Within r²SCAN, ordered ScIn0.75Al0.25 (space group P4/mmm, no. 123) is found to have an average volume of scandium atoms by Bader partitioning of 13.6 Å^3, an average volume of indium atoms by Bader partitioning of 30.1 Å^3 and an average volume of aluminum atoms by Bader partitioning of 27.5 Å^3.

Mg2HfPd2 (space group Cmmm, no. 65) was studied in r²SCAN, where its real part of the dielectric constant at a wavelength of 633 nm equals -7.0 and its imaginary part of the dielectric function at 633 nm equals 9.1.

NaSrVO4 (space group P21/c, no. 14) was studied in r2SCAN shifted to the HSE06 gap, where its static refractive index n(0) equals 1.85, its high-frequency dielectric constant ε∞ equals 3.43, its refractive index at 589 nm equals 1.89, its long-wavelength birefringence equals 0.010, its birefringence at 589 nm equals 0.011 and its reciprocal dispersive power equals 31.

Within r2SCAN+rVV10, KMo3S3 (space group P63/m, no. 176) is found to have an interband ε2 at 3 eV of 15 and an interband ε2 at 5 eV of 8.7.

HfTiRu2 (space group P4/mmm) was studied in r²SCAN, where its σ_abs/V for a small spherical nanoparticle in water at λ = 400–700 nm equals 7.6 μm²/μm³ and its σ_abs/V for a small spherical nanoparticle in water at λ = 700–1350 nm equals 3.6 μm²/μm³.

Within r²SCAN, VFe4Au (space group F-43m, no. 216) is found to have a real part of the dielectric constant at a wavelength of 633 nm of 0.46 and an imaginary part of the dielectric function at 633 nm of 22.

NiPdPtZn (space group I-4m2, no. 119) was studied in r²SCAN, where its interband ε2 at 0.5 eV equals 53, its interband ε2 at 0.75 eV equals 30, its interband ε2 at 1 eV equals 35, its interband ε2 at 1.25 eV equals 29, its interband ε2 at 1.5 eV equals 25 and its interband ε2 at 2 eV equals 27.

Within r²SCAN, K3Sb2(NO3)2F7 (space group C2/m) is found to have a hydrostatic pressure coefficient of the energy gap of 20.0 meV/GPa, a theoretical band-gap deformation potential dE_g/d ln V of -0.52 eV, a theoretical V(∂Eg^dir/∂V) of -0.09 eV and a bulk modulus of 25.8 GPa.

La2SnS5 (space group Pbam, no. 55) was studied in r²SCAN, where its r²SCAN bandgap excluding SOC equals 0.20 eV.

In2ClF (space group P21/m, no. 11) was studied in HSE06, where its theoretical E_gap equals 0.4 eV.

Within HSE06, RaHCl (space group P4/nmm) is found to have a theoretical E_gap of 4.6 eV.

TiV (space group Pm, no. 6) was studied in r²SCAN (remark: metallic, and in good metals electrons carry most of the heat), where its ratio of bulk to shear moduli (K/G) equals 2.46, its longitudinal wave speed cL equals 5.74 km s⁻¹, its transverse sound velocity equals 2.95 km s⁻¹, its mean sound velocity vm equals 3.30 km s⁻¹, its characteristic Debye temperature Θ equals 391 K and its κ_min equals 1.0 W/mK. Measurements on TiV (alloy, Im-3m) find a Debye temperature of 262 K (calorimetric, low-temperature specific heat).

Within r2SCAN+U, Mn3O(SeO3)3 (space group C2/m, no. 12) is found to have a plasma energy of 0.24 eV, a root mean square (RMS) electron velocity on the Fermi surface of 0.94 ×10⁵ m/s, a minimum plasma energy ħω_p of 0.14 eV, a largest principal value of ωp of 0.32 eV, a resistivity–mean free path product along the best axis of 646 ×10⁻¹⁶ Ω m² and a current spin polarization of 85 %.

DyHg2 (space group P6/mmm, no. 191) was studied in r²SCAN, where its maximum ρλ over the transport axes equals 17.1 ×10⁻¹⁶ Ω m² and its current spin polarization equals 10 %.

Mo2RhPd (space group P4/mmm) was studied in r²SCAN, where its interband ε2 at 0.5 eV equals 98, its interband ε2 at 0.75 eV equals 55, its interband ε2 at 1 eV equals 54, its interband ε2 at 1.25 eV equals 60, its interband ε2 at 1.5 eV equals 47 and its interband ε2 at 2 eV equals 38.

MgTa3B8 (space group P6/mmm) was studied in r²SCAN, where its enthalpy of formation equals -0.6 eV/atom.